Simulation summary

Within r2SCAN, CdNiF4 (P4/mmm) (remark: not the ground state; doubtful: it includes the strain energy of another functional's geometry) is found to have a formation enthalpy of -2.06 eV atom⁻¹. ZrSi2-type titanium digermanide was studied in r2SCAN, where its formation enthalpy equals -0.41 eV atom⁻¹. SnCd5 (R32) was studied in PET-OMat-S (machine-learned potential), where its formation enthalpy equals 0.03 eV atom⁻¹. InScYN3 (P3m1) was studied in PET-OMAD-S (machine-learned potential), where its formation enthalpy equals -1.24 eV atom⁻¹. Within PET-OMAD-S (machine-learned potential), Ga4InSb5 (R3m) is found to have a formation enthalpy of -0.10 eV atom⁻¹. Within PW91, Ni3Au (Fm-3m) (remark: doubtful: it includes the strain energy of another functional's geometry) is found to have a formation enthalpy of 0.18 eV atom⁻¹. Within r2SCAN+D3(BJ), Al2GaInSb4 (P1) (P1 atomic arrangement with 54% mixed pairs) (remark: doubtful: it includes the strain energy of another functional's geometry) is found to have a formation enthalpy of -0.20 eV atom⁻¹. Within LDA, MoNb (Cmm2) is found to have a formation enthalpy of -0.07 eV atom⁻¹. InGaB2N4 (P4/mmm) was studied in PBEsol, where its formation enthalpy equals 0.79 eV atom⁻¹. rock-salt rubidium bromide (Fm-3m) was studied in r2SCAN, where its formation enthalpy equals -2.09 eV atom⁻¹. Experiment gives RbBr (Fm-3m) a formation enthalpy of -389.2 kJ/mol, or -2.017 eV/atom (298 K, thermochemical table). Within r2SCAN, Sn7SSe3Te3 (Cm) is found to have a formation enthalpy of -0.33 eV atom⁻¹. Within PBE, Ni3Pt3FePd (P-4m2) is found to have a formation enthalpy of -0.12 eV atom⁻¹.